First-principles data

| Compound | Symmetry | System | Theory | Average volume per atom [Å3/atom] | observed |
|---|---|---|---|---|---|
| PbSnSe2 | P4/mmm | -1.6% biaxial strain in the (001) plane | PET-OMAD-S (machine-learned potential) | 26.6 | - |
| orthorhombic MoPd2Ir | Cmcm, no. 63 | - | HSEsol | 14.2 | - |
| ScCuS2 | R-3m | - | optB86b-vdW | 21.5 | ScCuS2 (P3m1): volume 18.40 Å³/atom (diffraction) |
| tetragonal Y2SbO2 | I4/mmm, no. 139 | - | MACE-MPA-0 (machine-learned potential) | 19.9 | - |
| tetragonal aluminum monoxycarbide | I-42d, no. 122 | - | PET-OMat-S (machine-learned potential) | 11.4 | - |
| double perovskite MgLa2GeO6 | - | - | r²SCAN | 11.7 | - |
| NbHfB2 | Amm2 | - | MACE-MPA-0 (machine-learned potential) | 12.1 | - |
| tetragonal Mg2HfIn | P4/mmm, no. 123 | - | HSE | 21.1 | - |